B3LYP gives Hf2ZrTiO8 (Pm) (+1.6% uniaxial strain along [010]) a theoretical bandgap of 4.9 eV.
optB86b-vdW gives In8SeS7 (P3m1) (at 0.5 GPa) a theoretical bandgap of 0.7 eV.
PBEsol gives tetragonal HgCs2O2 (I4/mmm) ((001) biaxial strain, ε∥ = +2%, ε⊥ = 0) a theoretical bandgap of 2.1 eV.
PBE+D3 predicts that trigonal GaIn3Se2S2 (P3m1) (under biaxial strain of -1.5% in the (0001) plane) has a theoretical bandgap of 0.9 eV.
PBE0 gives rhombohedral GaAlO3 (R3c) (under biaxial strain of +3.6% in the (0001) plane) a theoretical bandgap of 5.9 eV. Measurements on GaAlO3 (alloy, R-3c) find a band gap of 6.45 eV (film, XPS energy-loss onset).
optB88-vdW predicts that rhombohedral ScCuTe2 (R-3m) has a theoretical bandgap of 0.0 eV.
HSE06@PBE gives trigonal PtSnS3Se (P3m1) (under biaxial strain of +1.6% in the (0001) plane) a theoretical bandgap of 1.1 eV.
PBE predicts that trigonal AgLaOSe (P3m1) (remark: doubtful: the gap is so narrow that the bands may be crossed or inverted) has a theoretical bandgap of 0.1 eV.
mBJ predicts that rhombohedral ZnCdSeTe (R3m) (under biaxial strain of +1.6% in the (0001) plane) has a theoretical bandgap of 1.8 eV.
HSE06@PBE predicts that Y4MgZnSe8 (F-43m) (at 0.5 GPa) has a theoretical bandgap of 1.6 eV.
HSEsol predicts that trigonal Ga3PAs2 (P3m1) has a theoretical bandgap of 1.7 eV.
LAK predicts that orthorhombic SnGeSi2O8 (Immm) (+2% [100] uniaxial strain, lateral dimensions fixed) has a theoretical bandgap of 3.1 eV.
PBE gives LiGeSi (R3m) a theoretical bandgap of 0.0 eV.
HSE06@PBE predicts that cubic KO4Cl (F-43m) (under 4.5 GPa) has a theoretical bandgap of 7.4 eV. In experiments on KO4Cl (Pnma) at ambient pressure, the band gap is 6.0 eV (approximate value).
RPBE gives orthorhombic PtRhMo2 (Pmm2) a theoretical bandgap of 0.0 eV.
PBEsol predicts that ScAlN2 (R-3m) has a theoretical bandgap of 0.7 eV.